DFT results

Within LDA (VWN), S1 Se3 Ta1 W1 [Pm] (+1.5% equibiaxial strain in (001)) is found to have a density of electronic states g(E) within roughly 0.2 eV on either side of the Fermi level of 0.494 states/eV per atom.
Ti4W3Al [Pmmm] was studied in MACE-MPA-0 (machine-learned potential), where its minimum optical phonon frequency ω$_{min}$ at the Γ point (imaginary modes negative) equals 69.10 cm⁻¹.
Within GGA-PBEsol, Mg4 S4 Te1 Zn1 [I$\bar{4}$] (remark: doubtful) is found to have a directional harmonic mean hole mass ⟨1/m$_{h}$*⟩⁻¹ of 0.672 m_e.
Al1 Cu4 Ti1 [F$\bar{4}$3m] was studied in r²SCAN, where its ρ(300 K) equals 47.2 micro-ohm cm.
chromium diboride [P6$_{3}$/mmc] was studied in r²SCAN (remark: without LO-TO splitting), where its top zone-centre optical mode equals 1049 cm⁻¹.
Tl2SnPbSe3 [Cm] was studied in r²SCAN, where its directional harmonic mean hole mass ⟨1/m$_{h}$*⟩⁻¹ equals 0.192 m_e.
Within GGA-PBEsol, B1 K1 S4 Si1 [I$\bar{4}$] is found to have a total (electronic + ionic) dielectric constant of 7.5.
NiPtF6 [R-3] was studied in HSEsol (remark: doubtful: the cell and its end members may not have kept one structure), where its energy of mixing ΔE$_{mix}$ (reference states: PtF$_{3}$ and NiF$_{3}$, both in space group R$\bar{3}$c) equals -367.7 meV/atom.
Within r²SCAN, Rh3NiGa2 [P-3m1] (+1.5% shear strain between [0001] and [11-20]) is found to have an average nearest-neighbour interatomic distance of 2.540 Å, a shortest Ni nearest-neighbour distance of 2.569 Å and a distance from Ni to its farthest first-shell neighbor of 2.953 Å.
AgCu2Sn [Amm2] was studied in r²SCAN, where its cell length a equals 4.384 Å, its b equals 5.717 Å, its unit-cell parameter c equals 10.06 Å, its crystallographic density D$_{x}$ equals 9.312 g/cm^3 and its average nearest-neighbour interatomic distance equals 2.693 Å.
YNi2Zn [P63/mmc] was studied in GGA-PBEsol, where its minimum optical phonon frequency ω$_{min}$ at the Γ point (imaginary modes negative) equals 73.46 cm⁻¹, its phonon contribution to the basal-plane electrical resistivity at 300 K equals 15.62 micro-ohm cm, its c-axis ρ$_{e}$-ph at 300 K equals 26.70 micro-ohm cm, its EPC constant λ equals 0.285 and its electronic mean free path at T = 300 K equals 6.975 nm.
Within PBEsol+D3(BJ), Li2 Si1 Sr1 Te4 [I$\bar{4}$2m] (+0.8% equibiaxial strain in (001)) is found to have a strain-induced change in total energy of 0.758 meV/atom and an average of the two in-plane principal stresses (tension taken as positive) of 0.558 GPa.
B4 Hf3 [Immm] was studied in GGA-PBEsol, where its average volume per atom equals 11.4 Å3/atom.
Ba1 Bi1 O6 Pt1 [P312] (under uniaxial strain of +1% in the [11$\bar{2}$0] direction, other dimensions fixed) was studied in r²SCAN (remark: without LO-TO splitting), where its top zone-centre optical mode equals 633 cm⁻¹.
Within HLE16, wurtzite BeSe [P63mc] (+3% shear strain between [1-100] and [11-20]) is found to have a theoretical smallest direct gap of 4.589 eV. In experiments on unstrained BeSe (zincblende, F-43m), the smallest direct gap is 5.5 eV (direct gap at zone centre).
Al3BP4 [Amm2] was studied in PET-OMat-S (machine-learned potential), where its average volume per atom equals 18.5 Å3/atom.
Ge2 Si2 Ta1 W1 [C2/m] was studied in GGA-PBEsol, where its density of electronic states g(E) within roughly 0.2 eV on either side of the Fermi level equals 0.259 states/eV per atom, its modulus of rigidity (Hill average) equals 156.3 GPa, its polycrystalline Young's modulus (Hill) equals 369.6 GPa, its directionally averaged bare plasma frequency equals 4.299 eV, its directionally averaged resistivity–mean free path product equals 17.35 10⁻¹⁶ Ω m² and its polycrystalline Poisson's ratio ν (Hill average) equals 0.182.
Within r²SCAN, Co2 In3 Nb3 [P$\bar{6}$2m] is found to have a crystallographic density D$_{x}$ of 8.912 g/cm^3, an average nearest-neighbour interatomic distance of 2.708 Å, a cell length a of 7.184 Å, a unit-cell parameter c of 3.089 Å and an average Nb-site bond length (12 nearest neighbors) of 2.894 Å.
Within GGA-PBEsol, L12 Fe$_{3}$Ge (-1.6% equibiaxial strain in (001)) is found to have an average volume per atom of 11.4 Å3/atom. Measurements on unstrained Fe3Ge (P63/mmc) find a volume of 12.21 Å³/atom (diffraction).
cubic cadmium(II) selenide [F$\bar{4}$3m] (-1.5% equibiaxial strain in (111)) was studied in LDA, where its strain-induced change in total energy equals 3.832 meV/atom and its average of the two in-plane principal stresses (tension taken as positive) equals -1.435 GPa.
Fe1 O6 Sr2 Y1 [Fm$\bar{3}$m] was studied in MACE-MPA-0 (machine-learned potential) (remark: not the ground state; without LO-TO splitting), where its top zone-centre optical mode equals 635 cm⁻¹.
Within GGA-PBEsol, Ca2C4N4SeS3 [P1] is found to have a direction-averaged optical dielectric constant of 4.000 and a n$_{∞}$ (orientational average) of 2.000.
Within HSE, strontium dichloride [P4$_{2}$/mnm] (with the lattice vectors of CaCl$_{2}$) is found to have a theoretical smallest direct gap of 7.125 eV. In experiments on unstrained SrCl2 (Fm-3m), the band gap is 7.5 eV.
Within AM05, Hg1 Se4 Si1 Tl2 [I$\bar{4}$2m] (under +2.4% shear between [110] and [001]) is found to have a strain-induced change in total energy of 0.328 meV/atom and a τ of 0.165 GPa.
Within PET-OMAD-S (machine-learned potential), BaMgAl [I4/mmm] (-1% uniaxial strain along [110]) is found to have a strain-induced change in total energy of 0.420 meV/atom and a uniaxial stress (+ tensile, − compressive) of -0.438 GPa.
Within HSE, Ca1 Co2 Ge1 Si1 [Fmm2] is found to have an average volume per atom of 15.2 Å3/atom.
Within MS2, lithium hexafluorotitanate [P$\bar{3}$1m] is found to have a theoretical smallest direct gap of 5.205 eV.
Within r²SCAN, C3 Ta2 W1 Zr1 [R3m] is found to have an average volume per atom of 12.5 Å3/atom.
Within GGA-PBEsol, Al1 N2 Nb1 [I4$_{1}$/amd] is found to have a minimum optical phonon frequency ω$_{min}$ at the Γ point (imaginary modes negative) of 199.5 cm⁻¹.
Hg3 Mg1 Te4 [P$\bar{4}$3m] was studied in HSE, where its theoretical VBM–CBM gap equals 0.71 eV.
Pd2 V3 [I4/mmm] was studied in r2SCAN+SOC, where its density of electronic states g(E) within roughly 0.4 eV on either side of the Fermi level equals 0.854 states/eV per atom.
Nb1 Ru6 Si4 W1 [I4/mmm] (-0.5% uniaxial strain parallel to [001]) was studied in HSE, where its average volume per atom equals 13.0 Å3/atom.